Within r²SCAN with spin-orbit coupling, Ca2CdBiAs in Cmc21 is found to have a r²SCAN spin-splitting energy ΔE at the VBM of 22 meV, a r2SCAN Rashba coefficient α_R at the valence band maximum of 0.80 eV Å, a r²SCAN spin-splitting energy ΔE at the CBM of 31 meV, a r2SCAN Rashba coefficient α_R at the CBM of 0.97 eV Å and a single-axis share of the spin texture at the conduction band minimum in r²SCAN of 88 %.

tetragonal BeAs in P4/nmm, no. 129 was studied in r²SCAN+rVV10, where its atomic volume equals 17.0 Å^3/atom.

orthorhombic Ba3SnH2 in Cmcm, no. 63 (gap: G0W0, wavelength: 1064, thickness: 500) was studied in derived from G0W0@r²SCAN, where its calculated G₀W₀ quasiparticle band gap equals 0.56 eV.

monoclinic NaSbS2 was studied in HSE06, on the structure from r²SCAN, of the electrons alone, at long wavelengths, where its birefringence Δn calculated with HSE06 equals 0.572 and its refractive index from the HSE06 hybrid functional equals 2.562.

Within HSE06, rhombohedral LiSnP in R3m, no. 160 is found to have a calculated E_g (direct) of 2.11 eV.

BeS in P63mc was studied in rev-vdW-DF2, where its density equals 2.37 g cm⁻³. In experiments on BeS (cubic, F-43m), the density is 2.36 g/cm³ (298 K).

Within r2SCAN, rhombohedral Sc3B2NS in R3m, no. 160 is found to have a formation energy per atom of -1.56 eV atom⁻¹.

Within r2SCAN, monoclinic ScRh3B2 in C2/c, no. 15 is found to have a formation energy per atom of -0.72 eV atom⁻¹.

rhombohedral HfS2 in R-3m, no. 166 was studied in HSE06, where its calculated E_g (direct) equals 2.96 eV.

Within r²SCAN+rVV10, KInH4 in I41/a is found to have a scattering efficiency S of the strongest band at Raman shifts from 1500 to 3000 cm⁻¹ of 522.8 10⁻⁹ per cm and steradian.

monoclinic P4O9 in Pm, no. 6 (gap: own, wavelength: 589, thickness: 500) was studied in r²SCAN with independent particles and r²SCAN's gap, at 589 nm, where its n at 589 nm (for ħω < direct E_g) equals 1.76 and its refractive-index anisotropy Δn at 589 nm (when below the direct energy gap) equals 0.164.

Within phonons alone in r²SCAN, at 300 K, tetragonal Zr2N in P42/mnm, no. 136 is found to have an electronic mean free path ℓ at T = 300 K of 5.8 nm.

hexagonal CaAg2Al3 in P6/mmm, no. 191 was studied in r²SCAN, for the best-conducting or the mean polarisation (remark: above a zero of ε1 at 1.07 eV that is too damped to count), where its energy ħω_pl of the lowest plasma resonance (highest-conductivity or mean polarisation) equals 12.15 eV.

monoclinic CaBr2Cl4 in P2/m, no. 10 was studied in r²SCAN, of the electrons alone, where its RI equals 1.928.

Within r2SCAN, tetragonal MgIr4Al3 in P4/mmm, no. 123 is found to have a formation energy per atom of -0.95 eV atom⁻¹.

monoclinic Pb5O3(CO3)2 in P21/c, no. 14 was studied in r²SCAN+rVV10, where its formation energy per atom equals -1.42 eV atom⁻¹.

Within an optimally tuned hybrid (PBE-based, with a spin-orbit correction), monoclinic CuGa2Si2As5 in C2, no. 5 is found to have a calculated difference between the minimum direct gap and the fundamental gap with the optimally tuned hybrid functional of 0.00 eV.

orthorhombic LiBaSn2 in Cmcm, no. 63 was studied in PBEsol, where its ρ(300 K) for 8 nm × 8 nm wire equals 71.1 micro-ohm cm.

Y(CO3)Cl in P-6m2 was studied in r2SCAN, where its formation energy per atom equals -2.44 eV atom⁻¹.

Within r²SCAN+rVV10, monoclinic RbIBrCl in P21/m, no. 11 is found to have a density of 3.74 g cm⁻³ and an E_coh of 2.43 eV atom⁻¹.

Within r²SCAN, at 300 K with vibrations, tetragonal BeAl2S4 in I-42m, no. 121 is found to have a mean atomic volume at T = 300 K (r²SCAN, lattice vibrations included) of 19.39 Å^3/atom.

trigonal SnB2O3F2 in P31m, no. 157 was studied in GW (G0W0@r²SCAN), where its calculated band gap E_g equals 7.27 eV. Measurements on SnB2O3F2 (P31m) find a band gap of 5.1 eV (powder, UV-vis reflectance).

GaSbO3 in Pc was studied in r2SCAN, where its ε_∞ equals 4.28, its lowest optical phonon frequency ω_opt(Γ) equals 63 1/cm, its frequency of the highest optical mode at the Γ point (LO–TO splitting included) equals 854 1/cm and its average frequency of the IR-active modes equals 117 1/cm.

Within r2SCAN, orthorhombic Rb2O2 in Immm, no. 71 is found to have a density of 3.81 g cm⁻³, an energy relative to competing phases of -93 meV/atom and an E_coh of 2.92 eV atom⁻¹. In the lab, Rb2O2 (Immm) shows a density of 3.65 g/cm³ (273 K).